[r2SCAN+rVV10] spinel zinc thiochromite: net moment = 0.86 μB/atom; vs observed: saturation moment per atom 0.8571 μB (single crystal, in a saturating field, 1.5 K, pulsed-field magnetisation)
[PBE] CrHgSr2S4 (P4/mmm, #123), shear strain of +1.5% between the [001] and [100] directions: net moment = 0.00 μB/atom
[revPBE] CoPb2TeO6 (Fm-3m) (remark: not the ground state): net moment = 0.30 μB/atom
[PBE] Co2CuIn (P3m1): net moment = 0.82 μB/atom
[PBEsol] Ni2ZnO4 (Imma, #74), under uniaxial strain of -0.75% in the [100] direction: net moment = 0.01 μB/atom
[RPBE] FeI2, sheet, -1.2% biaxial strain in its plane: net moment = 1.33 μB/atom
[PBEsol] beta-copper pyrophosphate, pressurized to 12 GPa: net moment = 0.18 μB/atom
[PBEsol] FeMnAs (P-62m, #189), -2% equibiaxial strain in (0001): net moment = 1.37 μB/atom